DFT results

Calculations on orthorhombic BeGaAsTe (space group Pmn2_1) with r2SCAN+rVV10 yield an atomic volume of 22.4 Å³ per atom. With r2SCAN+rVV10, we obtain for tetragonal CdS (cadmium sulphide) (space group P4/nmm) an atomic volume of 21.6 Å³ per atom. In the lab, CdS (F-43m) shows a volume of 24.81 Å³/atom (diffraction). Calculations on trigonal Sn2As (space group P-3m1) with r2SCAN+rVV10 yield an atomic volume of 25.4 Å³ per atom. With r²SCAN, we obtain for monoclinic HoRh3O6 (space group C2/m) an atomic volume of 12.3 Å³ per atom. Calculations on cubic Gd3O3N (space group I4_132) with r²SCAN yield an atomic volume of 16.7 Å³ per atom. With r²SCAN, we obtain for orthorhombic Be2TaBO6 (space group Ibam) an atomic volume of 9.4 Å³ per atom. With r²SCAN, we obtain for ZnSb3O8 (space group P-421m) an atomic volume of 11.9 Å³ per atom. Calculations on NaPd3TlPb4 (space group P6/mmm) with r²SCAN yield an atomic volume of 25.3 Å³ per atom. Calculations on trigonal CaY3O2N2 (space group P3m1) with r²SCAN yield an atomic volume of 18.1 Å³ per atom. With HSE06, we obtain for triclinic Sc2(CHN2)(CH2O2N)(OH)2F2 (space group P1) an atomic volume of 11.3 Å³ per atom. Calculations on orthorhombic AlVO4 (aluminium vanadate) (space group Cmcm) with r²SCAN yield an atomic volume of 10.8 Å³ per atom. Calculations on cubic Si2OBr6 (space group Pa-3) with HSE06 yield an atomic volume of 49.0 Å³ per atom.